[DFT-PBE] cubic manganese metal (space group Im-3m): average volume per atom = 10.9 Å^3/atom [observed: Mn (I-43m): volume = 12.21 Å³/atom (298 K, diffraction)]
[DFT-r2SCAN] germanium, P = 8 GPa: average volume per atom = 20.9 Å^3/atom [observed: Ge (Fd-3m) at ambient pressure: volume = 22.64 Å³/atom (298 K, diffraction)]
[DFT-PBEsol] monoclinic B5NP4 (space group Cm), ε_[010] = -3%, uniaxial: average volume per atom = 10.1 Å^3/atom
[DFT-PBE] Ca5Ge3H (space group I4/mcm): average volume per atom = 24.2 Å^3/atom
[rev-vdW-DF2] alpha-lead monoxide (space group P4/nmm): average volume per atom = 20.5 Å^3/atom [observed: volume = 19.88 Å³/atom (300 K, diffraction)]
[DFT-r2SCAN] orthorhombic ordered Zr0.5Ti0.5MoSi2 (space group Pmm2), ε_[001] = -2%, uniaxial: average volume per atom = 15.6 Å^3/atom
[rVV10] trigonal Ge2O5Sb2 (space group P-3m1): average volume per atom = 15.2 Å^3/atom
[DFT-PBE] Ag3Cu9Sn4 (space group Pm), +3% uniaxial strain along [001]: average volume per atom = 16.0 Å^3/atom
[DFT-PBE] cubic AuLi2Sn (space group F-43m): average volume per atom = 17.6 Å^3/atom [observed: volume = 16.68 Å³/atom (diffraction)]
[DFT (LDA)] beta-lead(IV) oxide (space group P42/mnm), ε_[110] = +1.6%, uniaxial: average volume per atom = 13.9 Å^3/atom [observed: unstrained PbO2 (P42/mnm): volume = 13.87 Å³/atom (diffraction)]
[PET-MAD-S 1.6+D3(BJ) (machine-learned potential)] trigonal ordered GaSe0.25S0.75 (space group P3m1), under biaxial strain of +1.5% in the (0001) plane: average volume per atom = 22.6 Å^3/atom
[DFT-PBE] orthorhombic HfN4VZr2 (space group Pmm2), ε_[010] = -2.4%, uniaxial: average volume per atom = 11.2 Å^3/atom